Computed values

- KNa₂VO₄ [I4̄2m]: r2SCAN volume 15 Å³/atom
- LaCuTeS [P2₁/c]: r2SCAN density 6.33 g/cm³, energy above competing phases -10 meV/atom, cohesive energy 4.77 eV/atom
- BS₂ [Cm]: r2SCAN magnetic moment 0.0 μB/atom
- LuMgPd₂ [R3̄m]: r2SCAN, from the optical spectrum plasma energy of the free electrons 5.92 eV
- Ni₅Be₂H₂ [P4/mmm]: r2SCAN formation energy -0.2 eV/atom
- LiBO2 [Pna21], window: 770 1250: PBEsol strength of the strongest infrared line between 770 and 1250 cm⁻¹ 695 km/mol per formula unit, strength per volume of all the infrared lines between 770 and 1250 cm⁻¹ 82.07 km/mol per Å³, share of the strongest infrared line between 770 and 1250 cm⁻¹ in the strength of all 21 %, highest vibration at Γ, without the longitudinal shift 1108 cm⁻¹
- Ca₃Sc₂Ti₃O₁₂ [R3]: r2SCAN volume 12 Å³/atom
- LiSr₂RhH₆ [P4/mmm]: PBEsol volume 11 Å³/atom
- Li2Cd3SiAs4 [I-42m]: r2SCAN volume 22 Å³/atom
- LiAlH₄ [I4̄]: r2SCAN+rVV10 magnetic moment 0.0 μB/atom
- La₄AsO₄I [Cmmm]: r2SCAN+rVV10 formation energy -3.2 eV/atom
- Bf-TiB: r2SCAN volume 11 Å³/atom [experiment: TiB (Pnma): volume = 10.67 Å³/atom (diffraction)]
- CNBr [Pmmn]: the Bethe-Salpeter equation for an X-ray absorption spectrum (on r2SCAN's bands) cross-section at the first peak of the N K edge by the Bethe-Salpeter equation 10.214 Mb
- Bi₂AsS₂ [C2/m]: r2SCAN density-of-states mass of the electrons 0.80 mₑ, electron mass in the lightest direction 0.10 mₑ, electron mass in the heaviest direction 0.94 mₑ, electrons' distance to the next band at their edge 0.62 eV, density-of-states mass of the holes 0.32 mₑ, hole mass in the lightest direction 0.20 mₑ
- gamma-TeO₂: HSE06 calculated band gap 4.2 eV [experiment: TeO2 (amorphous): optical gap = 3.79 eV (UV optical absorption)]
- α-NaAsF₆: r2SCAN formation energy -2.6 eV/atom
- Ca2BeAsP [Cmc21]: HSE06 calculated least direct gap 1.29 eV, density 2.94 g/cm³, energy above competing phases 46 meV/atom
- SrBiAs [P2₁/m]: r2SCAN magnetic moment 0.0 μB/atom
- Sc₃SnC [Pm3̄m]: isotropic Eliashberg theory in PBEsol superconducting temperature by isotropic Eliashberg theory 0.0 K
- CsCuSe [Cmcm]: HSE06 volume 36 Å³/atom
- Hf4InC2S [P-6m2]: phonons alone in PBEsol, at 300 K mean free path of electrons at 300 K 16.2 nm
- LiMgCl3 [R3c]: r2SCAN magnetic moment 0.0 μB/atom
- LiSr₂CuAs₂ [Pmmn]: r2SCAN+rVV10 magnetic moment 0.0 μB/atom
- LiBiSe₂ [Fdd2]: r2SCAN+rVV10 volume 24 Å³/atom
- Ca₂RhH₅ [I4mm]: r2SCAN formation energy -0.7 eV/atom
- SrCaIBr3 [P21]: r2SCAN+rVV10 largest coupling of a longitudinal thickness vibration 10.0 %, largest longitudinal piezoelectric strain coefficient 15.5 pC/N, largest longitudinal piezoelectric stress coefficient 0.63 C/m², largest transverse coefficient e31,f of a clamped film 0.23 C/m², largest longitudinal piezoelectric voltage coefficient 155.3 mV m/N, largest harvesting figure e31,f²/ε 0.7 GPa
- ThCoAsN [P4/nmm]: r2SCAN volume 17 Å³/atom
- CuAuH₂S₂ [Cmme]: r2SCAN+D4 calculated excess of a free layer's least direct gap over its band gap 0.57 eV, depth of a free layer's highest filled level below the vacuum's 3.76 eV, step in the vacuum level across a free layer 0.00 eV, calculated excess of a free layer's band gap over the crystal's 0.51 eV, net moment of a free layer 0 μB per nm²
- YRhSi₃ [I4mm]: r2SCAN resistivity at 300 K of a square wire 8 nm wide in r2SCAN 44.4 μΩ cm
- Nb₅W [Cmmm]: isotropic Eliashberg theory in PBEsol superconducting temperature by isotropic Eliashberg theory 8.5 K
- TlSbS2 [Pm]: r2SCAN electron effective mass 0.36 m_e
- ScPd₂Be₃ [P6/mmm]: r2SCAN density 5.99 g/cm³, cohesive energy 4.45 eV/atom, states at Fermi level 0.552 per eV per atom